Crystal & Symmetry & Case & Method & Remark & Result & observed \\
\hline
Hg$_{3}$N$_{4}$W & I$\bar{4}$2m & - & r²SCAN & - & formation energy 0.46 eV per atom & - \\
luzonite AsCu$_{3}$S$_{4}$ & - & at 4.5 GPa & GGA-PBEsol & - & density of states within about 0.2 eV of the Fermi level 0.112 states/eV per atom & - \\
SrMoPO2 & P4/mmm & - & PET-OMAD-S (machine-learned potential) & - & lowest optical phonon at the zone centre (negative if imaginary) -100.7 cm⁻¹ & - \\
Al$_{7}$As$_{3}$Bi$_{4}$ & R3m & - & r²SCAN & - & lattice constant a 4.284 Å; lattice constant c 73.77 Å; density 5.310 g/cm³; mean distance to the nearest neighbour 2.580 Å & - \\
Cu$_{4}$GeMg$_{2}$Zr & P4/mmm & - & HSE & - & bulk modulus 87 GPa & - \\
MgMo$_{2}$N$_{4}$Zn & P$\bar{3}$m1 & -2.4% uniaxial strain along [0001] & PBEsol+DMFT & - & theoretical band gap 0.84 eV & - \\
CdO & Fm$\bar{3}$m & +2% biaxial strain in the (110) plane & r²SCAN & - & density of states within about 0.2 eV of the Fermi level 0.044 states/eV per atom; energy relative to the unstrained cell 6.889 meV/atom; mean in-plane stress, positive in tension 4.197 GPa & - \\
Mg$_{2}$O$_{6}$Sn$_{3}$Zn & Cm & - & r²SCAN & - & electron effective mass 0.30 electron masses & - \\
AsLiMgPt & F$\bar{4}$3m & - & LAK & - & volume 15.4 Å³ per atom & - \\
Au$_{4}$Bi$_{4}$Cu & I$\bar{4}$2m & - & HSEsol & - & density of states within about 0.2 eV of the Fermi level 0.400 states/eV per atom & - \\
Li$_{2}$S$_{6}$SiY$_{2}$ & Cc & - & r²SCAN & - & theoretical smallest direct gap 2.788 eV & - \\
Pt3Cu5 & P4mm & - & GGA-PBEsol & - & density of states within about 0.2 eV of the Fermi level 0.562 states/eV per atom & - \\
FeO$_{6}$Sr$_{2}$Y & Fm$\bar{3}$m & - & r²SCAN & - & volume 13.0 Å³ per atom & - \\
MoSe$_{3}$TeTi & Cm & - & HSE & - & density of states within about 0.2 eV of the Fermi level 0.270 states/eV per atom & - \\
Cu$_{7}$Ni$_{5}$ & P3m1 & +1.2% biaxial strain in the (0001) plane & r²SCAN & doubtful: the run may have ended in a false, metastable or unconverged electronic or spin state & magnetic moment 0.19 μB per atom & - \\
CaPbSr & Pnma & - & PET-OMat-S (machine-learned potential) & - & volume 36.4 Å³ per atom & volume 35.84 Å³/atom (diffraction) \\